First-principles data

We ran PBE+D3(BJ) on ordered InP0.6Sb0.4(11-20) (R3m) (4.3 Å film) and found that its electron affinity is 3.63 eV.
We ran WC on GaAgAsBr(010) (Cc) (8.3 Å film) and found that its electron affinity is 3.69 eV.
When a two-dimensional (2D) nanosheet of Sb2Te3 is calculated with HSE06+D3(BJ), the electron affinity is 3.90 eV.
We ran HSE06@PBE on a sheet of CdCl2 (R-3m) (2 layers) and found that its electron affinity is 3.93 eV.
When a two-dimensional (2D) nanosheet of NiPS3 (C2/m) (1 layer) is calculated with DFT-r2SCAN (remark: not the ground state), the electron affinity is 4.83 eV.
We ran PBE+U on the (010) surface of HfTiO4 (P21212) (5.1 Å film) and found that its electron affinity is 3.38 eV.
We ran PBE+D3(BJ) on a two-dimensional (2D) nanosheet of MoSSe (P3m1) (2 layers) and found that its electron affinity is 4.59 eV.
We ran DFT-PBE on ordered Sn0.5Ge0.5O2(010) (P21212) (5.1 Å film) and found that its electron affinity is 6.55 eV.
When the (101) surface of Ba3In2O6 (I4/mmm) (12.3 Å film) is calculated with DFT-PBE, the electron affinity is 3.07 eV.
When a sheet of WMoO6 (Pm) (2 layers) is calculated with r2SCAN+rVV10 (remark: doubtful), the electron affinity is 8.31 eV.
Experiment gives ZnGeAs2 (chalcopyrite, I-42d) an electron affinity of 4.2 eV. When the (11-20) surface of ZnGeAs2 (R3m) (8.0 Å film) is calculated with DFT-PBE, the electron affinity is 4.62 eV.
When the (101) surface of TlGaTe2 (I4/mcm) (10.5 Å film) is calculated with DFT-PBEsol, the electron affinity is 4.19 eV.
When Ga2SbBi(11-20) (R3m) (4.5 Å film) is calculated with DFT-PBE, the electron affinity is 3.82 eV.
When ZnSnMg2O4(110) (I4mm) (10.9 Å film) is calculated with DFT-PBE, the electron affinity is 2.59 eV.
When a two-dimensional (2D) nanosheet of As2Se3 (C2/m) (2 layers) is calculated with DFT (LDA), the electron affinity is 4.47 eV.
When PbCa2O4(010) (Pbam) (9.9 Å film) is calculated with PBE+D3, the electron affinity is 3.44 eV.
When a two-dimensional (2D) nanosheet of rucklidgeite (Bi2PbTe4) (2 layers) is calculated with HSEsol, the electron affinity is 4.44 eV.
We ran DFT-PBE on a two-dimensional (2D) nanosheet of HfSeS (P3m1) (4 layers) (remark: doubtful) and found that its electron affinity is 5.02 eV.
When a two-dimensional (2D) nanosheet of ordered GeS0.5Se0.5 (P21/m) (1 layer) is calculated with PBE0@PBE, the electron affinity is 2.81 eV.
Experimentally, NaBr (Fm-3m) has an electron affinity of 0.4 eV (experimental parameter quoted from the review by Poole et al.). We ran LDA+SOC on the (001) surface of rock-salt NaBr (Fm-3m) (12.1 Å film) and found that its electron affinity is 2.73 eV.
As measured, the (10-10) surface of GaN (P63mc) has an electron affinity of 4.06 eV ((10-10) face, scanning tunnelling spectroscopy in vacuum). When GaN(10-10) (5.5 Å film) is calculated with DFT-PBE, the electron affinity is 3.76 eV.
When NbVO4(110) (I41md) (4.7 Å film) is calculated with DFT-r2SCAN, the electron affinity is 4.77 eV.
When a two-dimensional (2D) nanosheet of Sc2Ge2S5 (P-3m1) (1 layer) is calculated with DFT (LDA), the electron affinity is 5.36 eV.
We ran PBE+D4 on a two-dimensional (2D) nanosheet of BiLaO2I2 (P4mm) (2 layers) (remark: doubtful) and found that its electron affinity is 5.12 eV.
We ran DFT-PBEsol on AlInO3(100) (C2/m) (18.9 Å film) and found that its electron affinity is 4.19 eV.
When a two-dimensional (2D) nanosheet of PtHf4S8Se2 (Cm) (2 layers) is calculated with r2SCAN+D3(BJ)-ATM (remark: doubtful), the electron affinity is 5.18 eV.
We ran DFT-PBE on neutral v_Se in a sheet of GaSe (36-atom cell) and found that its electron affinity is 4.65 eV.
When the (110) surface of Ba2InBi (Amm2) (7.2 Å film) is calculated with revPBE, the electron affinity is 2.46 eV.
In experiments on NbLiO3 (R3c), the electron affinity is 1.5 eV. When ferroelectric NbLiO3(11-20) (7.7 Å film) is calculated with AM05, the electron affinity is 4.09 eV.
When a sheet of MoWS4 is calculated with DFT-PBEsol, the electron affinity is 4.05 eV.
We ran PBE+D3(BJ) on GaIn2As3(11-20) (P3m1) (6.3 Å film) and found that its electron affinity is 4.43 eV.
When a two-dimensional (2D) nanosheet of GeSb2SeTe3 (R3m) (1 layer) is calculated with DFT-PBE (remark: doubtful), the electron affinity is 4.58 eV.